{"compound": "molybdenum platinum sulfide (MoPt2S6)", "space_group": "C2/m", "method": "HSE06", "net spin moment [μB/atom]": 0.22}
{"compound": "Y2AuAg intermetallic", "space_group": "Fm-3m", "method": "r2SCAN+SOC", "density of states within about 0.2 eV of the Fermi energy [states/eV per atom]": 0.529, "mean carrier speed at the Fermi energy [10⁵ m/s]": 4.600}
{"compound": "calcium indium antimonide (CaIn4Sb2)", "space_group": "R-3m", "method": "HSE06", "remark": "without LO-TO splitting", "highest phonon wavenumber at q = 0 (without LO–TO splitting) [cm-1]": 174}
{"compound": "manganese germanide (MnGe)", "space_group": "P6/mmm", "system": "lattice fixed to that of MnSn", "method": "LDA", "density of states within about 0.2 eV of the Fermi energy [states/eV per atom]": 0.620, "DOS spin polarization near EF [%]": -22.51, "largest on-site spin moment [Bohr magnetons]": 2.175, "expt.": "unstrained MnGe (B20 cubic, P213): ordered moment = 1.83 μB (for Mn, 10 K, neutron powder diffraction)"}
{"compound": "potassium lithium arsenide (K2LiAs)", "space_group": "R3m", "method": "PBEsol", "K0 [GPa]": 10}
{"compound": "β-Sn", "method": "PBEsol", "remark": "without LO-TO splitting", "highest phonon wavenumber at q = 0 (without LO–TO splitting) [cm-1]": 132, "expt.": "highest zone-centre phonon = 125.1 cm⁻¹ (beta-Sn, body-centred tetragonal, 300 K, Raman scattering)"}
{"compound": "V2CuCS2", "space_group": "P3m1", "method": "r2SCAN", "E_form [eV/atom]": -0.72}
{"compound": "Pd5Ag intermetallic", "space_group": "P4/mmm", "method": "HSE12s", "density of states within about 0.2 eV of the Fermi energy [states/eV per atom]": 0.999}
{"compound": "InAl3P2Sb2", "space_group": "Cmm2", "method": "PET-MAD-S 1.6 (machine-learned potential)", "remark": "without LO-TO splitting", "highest phonon wavenumber at q = 0 (without LO–TO splitting) [cm-1]": 371}
{"compound": "Hf2W2N3", "space_group": "Imm2", "method": "PBEsol", "density of states within about 0.2 eV of the Fermi energy [states/eV per atom]": 0.475, "Hill shear modulus [GPa]": 136.6, "Young's modulus (Voigt–Reuss–Hill average) [GPa]": 356.4, "Voigt-Reuss-Hill Poisson ratio ν_VRH": 0.305, "aggregate compressional wave velocity VP [km s⁻¹]": 5.609, "shear sound speed (polycrystalline) [km s⁻¹]": 2.971}
{"compound": "RbCdBiBr3Cl3", "space_group": "P1", "method": "r2SCAN", "remark": "without LO-TO splitting", "highest phonon wavenumber at q = 0 (without LO–TO splitting) [cm-1]": 228}
{"compound": "tetragonal WO3", "space_group": "P4/ncc", "method": "HSE06", "unit-cell edge length a [Å]": 5.248, "cell length c [Å]": 7.964, "density ρ [g/cm³]": 7.021, "⟨dNN⟩ [Å]": 1.807, "mean W–neighbor distance (5 nearest neighbors) [Å]": 1.856, "expt.": "a = 5.288, c = 7.863 Å (diffraction); WO3 (monoclinic, P21/c): density = 7.2 g/cm³"}
{"compound": "Ti3NbV2Bi2 intermetallic", "space_group": "I4mm", "method": "HSE06", "cell volume per atom [A^3/atom]": 17.7}
{"compound": "BaTe", "space_group": "Pm-3m", "system": "-0.5% biaxial strain in the (001) plane", "method": "r2SCAN", "cell volume per atom [A^3/atom]": 37.8, "expt.": "unstrained BaTe (Fm-3m): volume = 42.62 Å³/atom (diffraction)"}
{"compound": "hafnium platinum nickel germanide (Hf2PtNiGe2)", "space_group": "P-4m2", "method": "r2SCAN", "cell volume per atom [A^3/atom]": 17.9}
{"compound": "NiSbAs", "space_group": "P2_1/c", "method": "HSE03", "calculated band gap Eg [eV]": 0.00}
{"compound": "ScPt2Ni intermetallic", "space_group": "P4/mmm", "method": "PBEsol", "E_form [eV/atom]": -0.89}
{"compound": "Cd2GeO4", "space_group": "C2/m", "method": "HSE06", "cell volume per atom [A^3/atom]": 11.8, "expt.": "Cd2GeO4 (Pnma): volume = 13.54 Å³/atom (diffraction)"}
{"compound": "full-Heusler TiFe2Ge", "method": "MACE-MPA-0 (machine-learned potential)", "lowest zone-center optical phonon frequency (negative if imaginary) [cm-1]": 239.3}
{"compound": "Ag3GeS4", "space_group": "I-42m", "method": "PBEsol", "electrical resistivity at 300 K [uOhm cm]": 134.7}
{"compound": "ZnPb2Se3", "space_group": "P-3m1", "method": "SevenNet-l3i5 (machine-learned potential)", "cell volume per atom [A^3/atom]": 26.1}
{"compound": "HfTiNi3W intermetallic", "space_group": "R3m", "method": "vdW-DF2", "density of states within about 0.4 eV of the Fermi energy [states/eV per atom]": 1.202}
{"compound": "GeSiO4", "space_group": "I-4", "method": "r2SCAN", "calculated Eg (direct) [eV]": 5.644}
{"compound": "calcium iridium ruthenium germanide (CaIrRuGe2)", "space_group": "I-4m2", "method": "HSE06", "remark": "without LO-TO splitting", "highest phonon wavenumber at q = 0 (without LO–TO splitting) [cm-1]": 280}
{"compound": "Zn2Cd3SSe4", "space_group": "Imm2", "method": "optB86b-vdW", "remark": "doubtful: it includes the strain energy of another functional's geometry", "E_form [eV/atom]": -0.62}
{"compound": "indium gallium magnesium oxide (InGaMgO4)", "space_group": "Imma", "method": "PET-OMat-S (machine-learned potential)", "lowest zone-center optical phonon frequency (negative if imaginary) [cm-1]": 92.35, "directionally averaged lattice thermal conductivity κL at 300 K [W/(m·K)]": 12.07, "lattice thermal conductivity (κxx + κyy + κzz)/3 at 300 K with one isotope per element [W/(m·K)]": 12.12}
{"compound": "Hf6TeSe3", "space_group": "Amm2", "system": "lattice fixed to that of Ti6TeSe3", "method": "rVV10", "calculated band gap Eg [eV]": 0.00}
{"compound": "Cs2Sn2Cl5I", "space_group": "Amm2", "system": "+1% biaxial strain in the (001) plane", "method": "HSE06", "distance from Cs to its farthest first-shell neighbor [Å]": 3.958, "(001) out-of-plane strain [%]": -0.429}
{"compound": "InAl4P2N3", "space_group": "R3m", "method": "PBEsol", "cell volume per atom [A^3/atom]": 15.0}
{"compound": "hafnium zirconium titanium silicide (Hf2ZrTiSi2)", "space_group": "Fmm2", "method": "r2SCAN", "E_form [eV/atom]": -0.75}
{"compound": "MoZn3Ga3", "space_group": "R-3m", "method": "WC", "remark": "doubtful: it includes the strain energy of another functional's geometry", "E_form [eV/atom]": -0.07}
{"compound": "Sr4NiAu intermetallic", "space_group": "P4/mmm", "method": "r2SCAN", "remark": "without LO-TO splitting", "highest phonon wavenumber at q = 0 (without LO–TO splitting) [cm-1]": 133}